Computed values

rutile-type NiF2 was studied in DFT-PBEsol, where its largest atomic spin magnetic moment equals 1.613 μ_B. Experiment gives it an ordered moment of 2 μB (rutile, for Ni).
Within SCAN, Mn2In2O7 (Fd-3m) (collinear AFM, moments changing sign from one (001) plane to the next) is found to have a largest atomic spin magnetic moment of 2.746 μ_B.
CoV3 (Pm-3n) (lattice fixed to that of V3Rh) was studied in DFT (LDA), where its largest atomic spin magnetic moment equals 0.000 μ_B.
FeLiNO4 (Pnma) was studied in rev-vdW-DF2 (remark: not the ground state), where its largest atomic spin magnetic moment equals 3.520 μ_B.
Within DFT-r2SCAN, Ti2MnCdO6 (R3) (+1.5% biaxial strain parallel to (0001)) is found to have a largest atomic spin magnetic moment of 4.481 μ_B.
MnTiZn2O6 (P4/mmm) was studied in DFT (LDA) (remark: not the ground state), where its largest atomic spin magnetic moment equals 2.371 μ_B.
CrCu2P2O8 (P-1) was studied in DFT-r2SCAN, where its largest atomic spin magnetic moment equals 3.680 μ_B.
Co7Sc4Ge6 (Im-3m) was studied in DFT-PBE, where its largest atomic spin magnetic moment equals 0.000 μ_B.
Within DFT-r2SCAN, Ga4Mn (Im-3m) (-1.2% biaxial strain parallel to (001)) is found to have a largest atomic spin magnetic moment of 1.835 μ_B and a mean in-plane stress (negative in compression) of -2.354 GPa. Experimentally, Ga4Mn (Im-3m) has an ordered moment of 0.8 μB (for Mn, at 1.5 K, by neutron powder diffraction, on a polycrystal).
VTa3S10 (P4mm) (P = 3 GPa) was studied in vdW-DF-cx (remark: doubtful), where its largest atomic spin magnetic moment equals 0.318 μ_B.
Within rev-vdW-DF2, MnCl2 (C2/m) (+2.4% biaxial strain parallel to (001)) is found to have a largest atomic spin magnetic moment of 4.418 μ_B, a strain energy E_s of 5.184 meV/atom and a mean in-plane stress (negative in compression) of 1.687 GPa.
Within DFT-PBEsol, CrLaO3 (Pm-3m) (lattice fixed to that of LaVO3) is found to have a largest atomic spin magnetic moment of 2.179 μ_B. As measured, unstrained CrLaO3 (orthorhombic perovskite, Pnma) has an ordered moment of 2.5 μB (for Cr, neutron diffraction).
Within DFT-r2SCAN, RbHgMnF6 (Imma) is found to have a largest atomic spin magnetic moment of 3.740 μ_B.
Within DFT-PBE, YNiB2C2 (I4/mmm) is found to have a largest atomic spin magnetic moment of 0.000 μ_B.
LaVO3 (Pm-3m) was studied in DFT-HSE06 (remark: doubtful), where its largest atomic spin magnetic moment equals 1.407 μ_B. In experiments on LaVO3 (distorted perovskite, Pnma), the ordered moment is 1.3 μB (for V, neutron scattering).
Ti3CoNaO8 (Cm) was studied in DFT-r2SCAN, where its largest atomic spin magnetic moment equals 2.920 μ_B.